First-principles data

When Sr3MgFe2O9 (space group P-3m1) (-4.5% biaxial strain in the (0001) plane, other dimensions held) is calculated with PBEsol, the hole effective mass (harmonic mean over directions) is 1.108 m₀, the largest local magnetic moment (spin contribution) is 2.154 μ_B, the energy relative to the unstrained structure is 61.57 meV atom⁻¹ and the average in-plane normal stress (+ tensile, − compressive) is -21.33 GPa. When rhombohedral AgO₂Tl (space group R3̄m) (+3.6% biaxial strain in the (11-20) plane) is calculated with r2SCAN, the cell volume per atom is 16.9 Å3/atom. We ran HSE06 on tetragonal AgCuGeHgS₄ (space group I4̄) (-3% uniaxial strain along [100], other dimensions held) and found that its calculated min. direct gap is 1.221 eV, its energy relative to the unstrained structure is 5.747 meV atom⁻¹ and its uniaxial tensile stress (negative in compression) is -2.720 GPa. When Co3Pt2 (space group P-3m1) (-0.75% biaxial strain in the (0001) plane) is calculated with PBEsol, the lattice parameter a is 2.612 Å, the unit-cell parameter c is 21.24 Å, the ρ is 15.01 g/cm3, the average nearest-neighbor distance ⟨dNN⟩ is 2.498 Å, the shortest Pt nearest-neighbour distance is 2.609 Å and the distance from platinum to the furthest atom in its first coordination sphere is 2.891 Å. When rhombohedral O₇PRh₃ (space group R3m) is calculated with SevenNet-0 (machine-learned potential), the elastic stiffness coefficient c44 is 44.58 GPa, the Poisson's ratio (Hill) is 0.416, the polycrystalline longitudinal sound velocity is 5.900 km s⁻¹, the speed of sound (shear waves, polycrystal) is 2.239 km s⁻¹ and the elastic Debye temperature θD is 327.1 K. When monoclinic ordered Zn₀.₄Hg₀.₆S₀.₄Te₀.₆ (space group Cm) is calculated with HSE06 (remark: doubtful: it includes the strain energy of another functional's geometry), the formation energy from the elements is -0.41 eV per atom. We ran HSE06 on orthorhombic ordered Hf₀.₅Zr₀.₂₅Ti₀.₂₅N (space group Pmmm) (remark: without LO-TO splitting) and found that its highest-frequency Γ mode without LO–TO splitting is 582 cm⁻¹. We ran LDA on MgFeIrSn (space group F-43m) and found that its formation energy from the elements is -0.12 eV per atom. When orthorhombic MgO₅V₂ (space group Cmcm) (-2.4% uniaxial strain along [001]) is calculated with r2SCAN, the lattice parameter a is 3.713 Å, the unit-cell parameter b is 10.03 Å, the unit-cell parameter c is 10.73 Å, the ρ is 3.426 g/cm3, the average nearest-neighbor distance ⟨dNN⟩ is 1.799 Å and the shortest O nearest-neighbour distance is 1.632 Å. When MgO5V2 (Cmcm) is measured, a = 3.692 Å (X-ray diffraction, on the paper's own axes). When hexagonal RhSnU (space group P6̄2m) is calculated with N12, the magnetic moment is 0.72 μB per atom. When trigonal Al₃As₄In₃P₂ (space group P3m1) is calculated with PBEsol, the formation energy from the elements is -0.31 eV per atom. We ran mTASK on W3MoO12 (space group I4mm) (remark: doubtful) and found that its conduction-band effective mass is 0.28 m₀.